Computed values

compound  space group  theory  remark  result  measured
PtFe  #221  GGA-PBEsol  not the ground state  total magnetic moment per atom 1.7 μB per atom  PtFe (L1_0, P4/mmm): saturation moment per atom 1.7 μB (approximate value, magnetometry)
AlCu  #194  PET-OMat-S (machine-learned potential)  -  atomic volume 15 Å^3/atom  AlCu (C2/m): volume 14.03 Å³/atom (diffraction)
Al2TiO5  Cmc21  GGA-PBEsol  -  atomic volume 10 Å^3/atom  -
WReSe3Te  #156  rev-vdW-DF2  -  crystal density 9.275 g cm⁻³; mean nearest-neighbour (NN) spacing 2.570 Å; unit-cell edge length a 3.416 Å; lattice constant c 13.02 Å; mean bond length between the Re site and its 6 nearest neighbours 2.524 Å  -